DFT results

| compound | space group | case | observed | functional | remark | result |
|---|---|---|---|---|---|---|
| Sn4Pt3RhLa2 | P-4m2 | 4 GPa | - | r2SCAN | - | relative volume variation -3.153 % |
| Zr2W3TiC6 | P4mm | on the lattice of Ta2W3TiC6 | - | rSCAN | - | DOS near E_F (about ±0.4 eV) 0.339 states/eV per atom |
| Al5Ru6Si | Cmmm | - | - | SevenNet-l3i5 (machine-learned potential) | - | bulk modulus B_0 217 GPa |
| InFeMn2N | P4/mmm | - | - | RPA@PBEsol | doubtful: it includes the strain energy of another functional's geometry | ΔH_f -0.08 eV per atom |
| Sn2Cu3Ni6Pd | P-3m1 | - | - | SevenNet-0 (machine-learned potential) | - | ΔH_f -0.08 eV per atom |
| AuAg4 | I4/mmm | - | - | LDA | - | DOS near E_F (about ±0.2 eV) 0.244 states/eV per atom |
| Pt4Fe4Ga | I4/mmm | - | - | PBEsol+DMFT | - | largest screened d-shell local moment in the paramagnetic phase 2.508 μB; max. d-shell μ_inst 2.753 μB |
| InCu2Ca | R-3m | - | - | r2SCAN | - | volume per atom 21.0 A^3/atom |
| TiAg2S2Te | Cmc21 | - | - | r2SCAN | - | directionally averaged hole effective mass (harmonic mean) 0.684 m₀ |
| Ga7N5P2 | I-4m2 | - | - | PET-MAD-S 1.6 (machine-learned potential) | - | second-order elastic constant C44 104.5 GPa; ν_VRH 0.273; Vickers hardness (empirical model) 11.60 GPa; polycrystalline P-wave velocity 6.736 km s⁻¹; transverse elastic wave velocity in the polycrystal 3.762 km s⁻¹; elastic-constant Debye temperature T_D 523.0 K |
| Sc3InN4 | R3m | biaxially strained by +1.2% in the (0001) plane | - | HSE06 | - | theoretical E_g (direct) 2.779 eV |
| Hg4SrGe3 | P4/mmm | - | - | WC | - | DOS near E_F (about ±0.2 eV) 0.285 states/eV per atom |
| ScAuTe2 | I-42d | - | - | SevenNet-l3i5 (machine-learned potential) | without LO-TO splitting | top zone-centre optical mode 211 cm⁻¹ |
| PtCo3Fe | P21/m | biaxially strained by -1.5% in the (001) plane | - | r2SCAN | - | DOS near E_F (about ±0.2 eV) 0.742 states/eV per atom; spin polarization P close to the Fermi level -59.46 %; largest on-site spin moment 2.941 μB |
| Zr3Se4Te2 | C2/m | - | - | rev-vdW-DF2 | - | theoretical energy gap 0.00 eV |
| YCa3NP2 | Immm | - | - | MACE-MPA-0+D3(BJ) (machine-learned potential) | - | ΔH_f -1.29 eV per atom |
| GeSi4C | Imm2 | +0.8% [010] uniaxial strain | - | PET-OMat-S (machine-learned potential) | - | volume per atom 17.2 A^3/atom |
| LiSeAsS | Cm | +1% (100) biaxial strain, out-of-plane dimension fixed | - | PBEsol | - | directionally averaged hole effective mass (harmonic mean) 0.233 m₀; median of the optical transition energies 1.168 eV |
| Sn3Pd3Cu4 | P3m1 | - | - | LAK | - | theoretical energy gap 0.00 eV |
| vacancy-ordered double perovskite Rb2SeBr6 | Fm-3m | - | - | PET-MAD-S 1.6 (machine-learned potential) | - | bulk modulus B_0 13 GPa |
| TiZrHfN3 | P2/m | - | - | PET-MAD-S 1.6 (machine-learned potential) | - | bulk modulus B_0 224 GPa |
| C12H10Cl2CdN2O4 | P-1 | - | - | rVV10 | - | ΔH_f -0.48 eV per atom |
| Co6Cu | C2/m | - | - | r2SCAN | - | volume per atom 10.9 A^3/atom |
| CrCa2O4 | I4/mmm | - | - | r2SCAN | doubtful | theoretical energy gap 0.00 eV |
| Cr3W6Re2 | C2/m | - | - | PBEsol | - | bulk modulus B_0 317 GPa |
| rock-salt ZrN | Fm-3m | - | - | r2SCAN | - | DOS near E_F (about ±0.2 eV) 0.323 states/eV per atom; mean Fermi velocity ⟨v_F⟩ 10.48 10⁵ m/s |
| AlRuTi4C2 | P-6m2 | - | - | r2SCAN | - | volume per atom 13.2 A^3/atom |
| Sn4HfS8Se2 | C2/m | biaxially strained by +3% in the (001) plane | - | rev-vdW-DF2 | - | theoretical E_g (direct) 0.727 eV |
| SrBaTe2 | P4/mmm | - | - | PBEsol | - | volume per atom 39.2 A^3/atom |
| Ta5Hf2 | I4/mmm | - | - | PET-OMAD-S (machine-learned potential) | - | lowest optical phonon frequency at Γ (imaginary shown as negative) 43.99 cm⁻¹ |
| NbFeF6 | Fm-3m | opposite spins on successive (111) layers | - | PBEsol | - | DOS near E_F (about ±0.4 eV) 0.752 states/eV per atom; largest on-site spin moment 3.417 μB; ΔE relative to the FM-initialized calculation 123.3 meV per Fe atom |
| FeLaO3 | Imma | biaxially strained by +1.6% in the (001) plane | unstrained FeLaO3 (orthorhombic perovskite, Pnma): ordered moment 3.9 μB (for Fe) | r2SCAN | - | DOS near E_F (about ±0.2 eV) 0.136 states/eV per atom; spin polarization P close to the Fermi level -35.79 %; largest on-site spin moment 4.056 μB; E_strain 5.137 meV atom⁻¹; ⟨σ_∥⟩ (tension positive) 4.242 GPa |